AuOs2Y3 in P4/mmm, no. 123 by r2SCAN => average DOS within approximately ±0.2 eV of the Fermi level 0.415 states/eV per atom
Bi2GaTi3Zr3 in P-62m, no. 189 by BLYP => average DOS within approximately ±0.2 eV of the Fermi level 0.338 states/eV per atom
NbZrSe4 in P2/m, no. 10, uniaxial strain ε = -1.5% along [001] by HSE06 => average DOS within approximately ±0.2 eV of the Fermi level 0.295 states/eV per atom
Rh3YB in Pm-3m, no. 221, lattice fixed to that of ScRh3B by v2-sregTM => average DOS within approximately ±0.2 eV of the Fermi level 0.646 states/eV per atom
anti-ThCr2Si2-type BiGd2O2 by PBEsol+U+SOC => average DOS within approximately ±0.2 eV of the Fermi level 0.136 states/eV per atom, largest single-site spin moment (m_max) 6.817 Bohr magnetons, largest absolute orbital contribution to an atom's magnetic moment 0.008 Bohr magnetons
TiB in Pnma, +4.5% uniaxial strain along [100] by r2SCAN => average DOS within approximately ±0.2 eV of the Fermi level 0.466 states/eV per atom, energy relative to the unstrained structure 25.25 meV per atom, uniaxial stress (+ tensile, − compressive) 16.67 GPa
NiFe in P42/mmc, started as P42/mmc by r2SCAN => average DOS within approximately ±0.2 eV of the Fermi level 0.555 states/eV per atom, spin polarization P close to the Fermi level -47.25 %, largest single-site spin moment (m_max) 3.017 Bohr magnetons [lab value: NiFe (alloy, Fm-3m): ordered moment 2.6 μB (for Fe, neutron diffuse scattering)]
SnSiS2Se2 in C2/m by rev-vdW-DF2 => average DOS within approximately ±0.2 eV of the Fermi level 0.114 states/eV per atom
Hf2NbSe3Te3 in P3m1 by LAK => average DOS within approximately ±0.2 eV of the Fermi level 0.414 states/eV per atom
Ba3SiO in Pm-3m, no. 221, lattice fixed to that of Sr3SiO by PBEsol => average DOS within approximately ±0.2 eV of the Fermi level 0.274 states/eV per atom
Hg2Au2La in I4/mmm, no. 139 by PBEsol => average DOS within approximately ±0.2 eV of the Fermi level 0.488 states/eV per atom
Ca2La2Pd2CuAg in Cm, at 0.5 GPa by HSE12s+SOC => average DOS within approximately ±0.2 eV of the Fermi level 0.574 states/eV per atom
CdAlAu4Ca4 in Pmmm, no. 47 by AM05 => average DOS within approximately ±0.2 eV of the Fermi level 0.531 states/eV per atom
SnTiS2Se2 in Cm, no. 8 by r²SCAN-L => average DOS within approximately ±0.2 eV of the Fermi level 0.216 states/eV per atom
Cd3Sn2SSe4 in R3m, on the lattice of Cd3Zn2SSe4 by PBEsol => average DOS within approximately ±0.2 eV of the Fermi level 0.153 states/eV per atom
Mo2IrCo2Pt3 in Pmm2 by PBEsol => average DOS within approximately ±0.2 eV of the Fermi level 1.045 states/eV per atom, spin polarization P close to the Fermi level -10.83 %, isotropic shear modulus μ (Hill approximation) 118.2 GPa, modulus of elasticity (Hill average) 310.9 GPa, largest single-site spin moment (m_max) 1.555 Bohr magnetons, Poisson's ratio from the Hill-averaged bulk and shear moduli 0.315
Co2NiTi in P4/mmm, no. 123 by SCAN (remark: doubtful: it relaxed to a cell whose proportions differ from the given one's by over 8%) => average DOS within approximately ±0.2 eV of the Fermi level 0.371 states/eV per atom, mean Fermi speed 3.913 10⁵ m/s, spin polarization P close to the Fermi level -84.89 %, largest single-site spin moment (m_max) 1.387 Bohr magnetons
Co4PdCu in P-6 by TM => average DOS within approximately ±0.2 eV of the Fermi level 0.840 states/eV per atom, spin polarization P close to the Fermi level -66.65 %, largest single-site spin moment (m_max) 1.821 Bohr magnetons
Co2Se3 in P21/m, -0.5% uniaxial strain along [001] by AM05 => average DOS within approximately ±0.2 eV of the Fermi level 0.764 states/eV per atom
Au4AgBa2Sb3 in P-4m2, no. 115, uniaxial strain ε = +1.5% along [110] by r2SCAN => average DOS within approximately ±0.2 eV of the Fermi level 0.268 states/eV per atom, energy relative to the unstrained structure 0.600 meV per atom, uniaxial stress (+ tensile, − compressive) 0.567 GPa
Cu2AgNi in P2/m, no. 10, under biaxial strain of +2% in the (100) plane by HSE06 => average DOS within approximately ±0.2 eV of the Fermi level 0.275 states/eV per atom, mean Fermi speed 9.257 10⁵ m/s
GaIrCaSrO6 in Cm, no. 8, uniaxial strain ε = -2% along [001] by r2SCAN (remark: doubtful: two programs disagree under PBEsol) => average DOS within approximately ±0.2 eV of the Fermi level 0.349 states/eV per atom, spin polarization P close to the Fermi level -98.97 %
Cu3AgIn5 in I-4m2, +3% shear strain between [001] and [100] by PBEsol => average DOS within approximately ±0.2 eV of the Fermi level 0.317 states/eV per atom, energy relative to the unstrained structure 1.482 meV per atom, shearing stress (τ) 0.776 GPa
Ca4NiAg3 in Pmm2 by PBEsol => average DOS within approximately ±0.2 eV of the Fermi level 0.497 states/eV per atom